First-principles data

Experiment gives Mn3Si (Fm-3m) an ordered moment of 0.19 μB (D0_3, for Mn, 4.2 K, B/D sites). When Heusler-type trimanganese silicide is calculated with rSCAN, the density of states within about 0.2 eV of the Fermi level is 0.478 states/eV per atom, the mean Fermi velocity is 2.797 10⁵ m/s, the spin polarisation near the Fermi level is -72.31 % and the largest spin moment on one atom is 1.723 μB.
When tetragonal Ga1 Mg4 Zn1 (space group #123) is calculated with PBEsol, the volume is 19.5 Å³ per atom.
We ran HSE06 on rhombohedral Bi1 Cs1 S1 Se1 (space group #160) and found that its lattice constant a is 4.258 Å, its lattice constant c is 24.67 Å, its density is 5.825 g/cm³, its mean distance to the nearest neighbour is 3.046 Å, its shortest distance from Cs to its first shell of neighbours is 3.472 Å and its longest distance from Cs to its first shell of neighbours is 3.606 Å.
As measured, Fe3 Sn1 (P63/mmc) has a net moment of 1.7 μB/atom (at 2 K, by SQUID magnetometry, on a single crystal). When hexagonal Fe3 Sn1 (space group #194) (+0.5% biaxial strain in the (10-10) plane) is calculated with TM, the net moment is 1.71 μB per atom.
When orthorhombic titanium dichloride (TiCl2) (space group #42) (+1% biaxial strain in the (010) plane, other dimensions held) is calculated with rVV10 (remark: doubtful), the mean electron mass is 1.30 electron masses.
When hexagonal As1 Sb1 Y2 (space group #187) is calculated with PET-MAD-S 1.6 (machine-learned potential), the bulk modulus is 66 GPa.
When trigonal Br1 Cl1 H2 O2 Pb1 Sr1 (space group #156) (+1.6% uniaxial strain along [11-20], other dimensions held) is calculated with HSE06, the mean distance to the nearest neighbour is 1.837 Å, the shortest distance from Pb to its first shell of neighbours is 2.515 Å and the longest distance from Pb to its first shell of neighbours is 2.537 Å.
When tetragonal Al5 Co1 Nb1 Ti3 (space group #99) (-3% uniaxial strain along [001]) is calculated with r2SCAN-L, the density of states within about 0.2 eV of the Fermi level is 0.778 states/eV per atom.
When Mn2CoIn (space group F-43m) (+3.6% biaxial strain in the (001) plane) is calculated with WC (remark: doubtful), the volume is 13.7 Å³ per atom.
We ran PBEsol on tetragonal Al2 Mn1 Ru3 (space group #123) (on the lattice of MnCo3Al2) and found that its net moment is 0.32 μB per atom.
We ran MACE-MPA-0 (machine-learned potential) on tetragonal Mg1 N2 Ti1 (space group #122) and found that its shear modulus (Hill average) is 58.15 GPa, its Young's modulus (Hill average) is 153.9 GPa, its elastic constant C11 is 213.5 GPa, its elastic constant C12 is 106.8 GPa, its elastic constant C13 is 124.9 GPa and its elastic constant C33 is 170.7 GPa.
When monoclinic Cd1 Cu2 S3 Si1 Te1 (space group #8) is calculated with PBEsol, the energy of formation is -0.42 eV per atom.
When cubic Au3 Sn1 (space group #225) is calculated with PET-OMat-S (machine-learned potential), the elastic constant C11 is 83.87 GPa, the elastic constant C12 is 98.63 GPa and the elastic constant C44 is 8.97 GPa.
We ran CAM-B3LYP on orthorhombic C4 N1 Na4 P3 (space group #38) and found that its calculated band gap is 6.27 eV.
When hexagonal Ni7 Pt1 (space group #187) (-2.4% biaxial strain in the (0001) plane) is calculated with r2SCAN, the volume is 10.9 Å³ per atom.
We ran SevenNet-l3i5 (machine-learned potential) on trigonal Ba1 Ga2 Y1 Zn2 (space group #164) and found that its bulk modulus is 44 GPa.
When Ag3InSn3Bi (space group Pmm2) is calculated with PBEsol, the energy of formation is 0.07 eV per atom.
When CaAg (space group Pm-3m) is calculated with r2SCAN, the density is 4.905 g/cm³, the mean distance to the nearest neighbour is 3.192 Å, the lattice constant a is 3.686 Å and the mean distance from the Ag site to its 8 nearest neighbours is 3.192 Å.
When monoclinic Fe1 Te4 Ti2 (space group #12) is calculated with PET-OMat-S (machine-learned potential), the bulk modulus is 40 GPa.
When monoclinic S4 Se1 Sr6 Te1 (space group #12) (at 2 GPa) is calculated with PBEsol, the hole mass (harmonic mean over directions) is 0.468 m_e.
When Pt3Ag7 (space group C2/m) is calculated with r2SCAN, the volume is 16.5 Å³ per atom.
We ran HSE06 on tetragonal Cr1 Ta2 (space group #139) (+0.5% uniaxial strain along [110]) and found that its density of states within about 0.2 eV of the Fermi level is 0.827 states/eV per atom, its mean Fermi velocity is 4.268 10⁵ m/s, its energy relative to the unstrained cell is 0.163 meV/atom and its uniaxial stress, positive in tension is 0.541 GPa.
We ran r2SCAN on DyAgCu4 (space group F-43m) and found that its density of states within about 0.2 eV of the Fermi level is 1.399 states/eV per atom, its spin polarisation near the Fermi level is -58.96 % and its largest spin moment on one atom is 4.754 μB.
When triclinic arsenic trisulfide (As2S3) (space group #2) (+0.5% uniaxial strain along [010]) is calculated with rev-vdW-DF2, the hole mass (harmonic mean over directions) is 1.282 m_e, the energy relative to the unstrained cell is 0.036 meV/atom and the uniaxial stress, positive in tension is 0.061 GPa.
We ran optB88-vdW on ZnGaAlS4 (space group I-4) and found that its hole mass (harmonic mean over directions) is 0.540 m_e.
We ran GW (G0W0 from HSE06) on InB3N2P2 (space group Pmm2) (+3% biaxial strain in the (010) plane) and found that its calculated band gap is 0.60 eV.
We ran r2SCAN+rVV10 on C2GeSi (space group R3m) (at 2 GPa) and found that its density of states within about 0.2 eV of the Fermi level is 0.216 states/eV per atom.
When tetragonal Fe1 Pd12 Pt3 (space group #123) is calculated with r2SCAN, the net moment is 0.49 μB per atom.
We ran HSE06 on triclinic Co1 Mn1 Ni8 Pd2 (space group #2) and found that its density of states within about 0.4 eV of the Fermi level is 0.262 states/eV per atom, its spin polarisation near the Fermi level is -21.90 % and its largest spin moment on one atom is 4.009 μB.
When an atomically thin sheet of Np1 O5 S1 is calculated with HISS, the net moment is 0.14 μB per atom.
When PbSe2 (space group Fm-3m) is calculated with HSE06, the calculated band gap is 0.00 eV.
When orthorhombic Mg3 O8 P2 (space group #64) (-2% biaxial strain in the (001) plane) is calculated with r2SCAN, the longest distance from P to its first shell of neighbours is 1.591 Å and the strain normal to the (001) plane is 1.417 %.